Computed values

compound	space group	system	method	remark	result	measured
ordered PbCdS$_{1.5}$Te$_{0.5}$	R3m	-	PET-OMat-S (machine-learned potential)	-	formation energy per atom -0.45 eV atom⁻¹	-
AlTi$_{3}$	I4/mmm	-	PBEsol	-	density of electronic states g(E) within roughly 0.2 eV on either side of the Fermi level 1.042 states/eV per atom; Fermi velocity averaged over the Fermi surface 2.151 10⁵ m/s; directionally averaged bare plasma frequency 3.364 eV; ab-plane unscreened plasma frequency 3.775 eV; product of resistivity and electron mean free path, averaged over directions 12.21 10⁻¹⁶ Ω m²; in-plane ρ$_{0}$ × λ (⊥ c) 9.645 10⁻¹⁶ Ω m²	-
NaLi3B2F10	C2/m	-	PBEsol	-	lowest q = 0 optical phonon frequency ν$_{opt}$ (minus sign if imaginary) -72.45 cm⁻¹	-
B$_{4}$Al$_{2}$PSb$_{5}$	P3m1	-	r2SCAN	without LO-TO splitting	maximum zone-center phonon frequency (no LO-TO splitting) 648 cm⁻¹	-
TlTi$_{2}$	I4/mmm	-	HISS	-	density of electronic states g(E) within roughly 0.2 eV on either side of the Fermi level 0.575 states/eV per atom; Fermi velocity averaged over the Fermi surface 3.843 10⁵ m/s	-
wurtzite GaP	-	biaxially strained by +3% in the (11$\bar{2}$0) plane, cell otherwise fixed	B3LYP	-	calculated band gap 2.33 eV	GaP (P63mc): band gap 2.19 eV (nanostructure, film, 10 K, photoluminescence excitation)
BaMgSF2	P4mm	-	PET-MAD-S 1.6 (machine-learned potential)	-	C$_{44}$ 22.32 GPa; ν (Hill average) 0.290; polycrystalline longitudinal sound velocity 4.878 km/s; v$_{t}$ (polycrystal) 2.653 km/s; Debye characteristic temperature from elastic data 333.3 K	-
ordered Zn$_{0.6}$Cd$_{0.4}$S$_{0.4}$Te$_{0.6}$	Cm	-	LDA	doubtful: it includes the strain energy of another functional's geometry	formation energy per atom -0.49 eV atom⁻¹	-
Bi$_{2}$S$_{2}$Te	C2/m	-0.75% uniaxial deformation along [100]	HSE06+D3(BJ)	-	calculated smallest valence-to-conduction band gap at the same k-point 1.766 eV; E(ε) − E(0) 0.274 meV/atom; uniaxial stress (tension positive) -0.456 GPa	-
Zn$_{2}$Ni$_{3}$CoSc$_{6}$	I4mm	(001) in-plane biaxial strain of -0.8%	PBEsol	-	V/N 15.8 Å^3/atom	-
IrRuSc$_{2}$	P4/mmm	-	PBEsol	without LO-TO splitting	maximum zone-center phonon frequency (no LO-TO splitting) 332 cm⁻¹	-
Ni$_{2}$MgSi$_{2}$	I4/mmm	-	PET-OMat-S (machine-learned potential)	-	VRH shear modulus G 23.21 GPa; VRH Young's modulus 65.48 GPa; C$_{11}$ 178.8 GPa; C$_{12}$ 65.53 GPa; C$_{13}$ 106.8 GPa; C$_{33}$ 204.0 GPa	-